DFT results

When B4N2PAs (R3m) (-0.5% uniaxial strain along [0001]) is calculated with optB88-vdW (remark: doubtful: the gap is so narrow that the bands may be crossed or inverted), the calculated band gap is 0.11 eV.
When ordered In0.25Al0.75As (Pmm2) is calculated with HISS, the calculated smallest direct gap is 2.258 eV.
We ran r2SCAN+SOC on LiCaRuGa3 (R3m) and found that its volume is 17.5 Å³/atom.
When Cu2 Ge1 Mg1 Se4 (I-42m) is calculated with N12, the energy of formation is -0.42 eV/atom.
When ordered Cd0.25Hg0.75S0.25Te0.75 (Amm2) is calculated with PBEsol, the lowest optical phonon at the zone centre (negative if imaginary) is 14.05 cm⁻¹.
We ran r2SCAN on CoSn2 (cobalt distannide) (I4/mcm) (-1.2% uniaxial strain along [100]) and found that its calculated band gap is 0.00 eV.
We ran HSE06+D3(BJ) on S1 Te5 Zn6 (Cm) (+1% biaxial strain in the (001) plane) and found that its lowest optical phonon at the zone centre (negative if imaginary) is 41.22 cm⁻¹.
When Cs1 H6 In1 Li1 Rb1 (P3m1) is calculated with PBEsol (remark: without LO-TO splitting), the top optical phonon is 1328 cm-1.
We ran PBEsol on Ba2Sr2AsSbCl2 (P2/m) (remark: doubtful) and found that its hole mass (harmonic mean over directions) is 0.517 m_e.
When Ag2Hg2P2Se7S (P1) is calculated with r2SCAN+SOC (remark: doubtful: it includes the strain energy of another functional's geometry), the energy of formation is -0.21 eV/atom.
When N6 Zn1 (C2) is calculated with r2SCAN, the mean distance from Zn to its 4 nearest neighbours is 1.997 Å.
When Y3C (R-3c) is calculated with r2SCAN+SOC, the density of states within about 0.2 eV of the Fermi level is 1.373 states/eV per atom.
We ran r2SCAN0 on ordered Cs0.25Rb0.75Sr0.5Ca0.5As (Fmm2) (at 0.5 GPa) and found that its calculated smallest direct gap is 2.897 eV.
We ran MACE-MPA-0 (machine-learned potential) on ordered Cd0.25Hg0.5Zn0.25S (Amm2) and found that its bulk modulus is 52 GPa.
When MgSnF6 (magnesium hexafluorostannate) (R-3) is calculated with HISS, the calculated smallest direct gap is 9.103 eV.
When SrCu4P2 (R-3m) is calculated with PET-OMat-S (machine-learned potential), the lowest optical phonon at the zone centre (negative if imaginary) is 78.50 cm⁻¹.
We ran PBEsol on Mo4 Ta1 (I4/mmm) and found that its phonon-limited resistivity at 300 K is 5.1 μΩ cm.
We ran HISS on MoAs (molybdenum monoarsenide) (P63/mmc) and found that its lowest optical phonon at the zone centre (negative if imaginary) is 109.1 cm⁻¹.
We ran MACE-MPA-0 (machine-learned potential) on In2PSb (R3m) and found that its volume is 31.2 Å³/atom.
We ran LDA on WCuAl (Imma) (on the lattice of TaCuAl) and found that its density of states within about 0.2 eV of the Fermi level is 0.360 states/eV per atom.
When W2AuPd3 (Pmm2) is calculated with PBEsol, the volume is 15.0 Å³/atom.
We ran HSE06 on C2 Ga2 Ta1 V3 (P3m1) and found that its volume is 12.3 Å³/atom.
We ran PBEsol+D3(BJ) on In3GaSe3S (Cm) (remark: doubtful: it includes the strain energy of another functional's geometry) and found that its energy of formation is -0.48 eV/atom.
When Sb2S3 (antimony(III) sulfide) (P-1) is calculated with rVV10, the highest zone-centre vibration of the computed cell is 323.5 cm⁻¹.
When Al1 Ca2 Li1 O4 (I-42m) is calculated with PBEsol, the mean electron mass is 0.44 m_e.
We ran r2SCAN on La1 Mo2 N6 Y1 (Pm) and found that its mean electron mass is 0.92 m_e.
When ordered Mg0.2Zn0.8Se0.2Te0.8 (Imm2) (-1.2% uniaxial strain along [001]) is calculated with M06-SX, the calculated band gap is 2.40 eV.
When ZrTaNb2 (Fm-3m) is calculated with MACE-MPA-0 (machine-learned potential), the shear modulus (Hill average) is 5.19 GPa, the Young's modulus (Hill average) is 15.37 GPa, the elastic constant C11 is 137.2 GPa, the elastic constant C12 is 113.0 GPa, the elastic constant C44 is 2.71 GPa and the Poisson's ratio (Hill average) is 0.479.
We ran PBEsol on ordered KLiTe0.75Se0.25 (Pm) and found that its hole mass (harmonic mean over directions) is 0.622 m_e, its shear modulus (Hill average) is 14.91 GPa, its Young's modulus (Hill average) is 36.69 GPa, its highest zone-centre vibration of the computed cell is 311.6 cm⁻¹, its energy of mixing from KLiTe and KLiSe in the Pnma structure is 8.089 meV/atom and its Poisson's ratio (Hill average) is 0.231.
We ran r2SCAN on Ba1 In1 Mg1 Pt2 (F222) and found that its volume is 23.4 Å³/atom.
When S2 Se1 Zn3 (I-4m2) is calculated with PBEsol, the volume is 20.2 Å³/atom.
We ran PBEsol on HgSe (R3m) (on the lattice of CdSe) (remark: without LO-TO splitting) and found that its top optical phonon is 184 cm-1. In experiments on unstrained HgSe (F-43m), the highest zone-centre phonon is 133 cm⁻¹ (90 K, Raman scattering).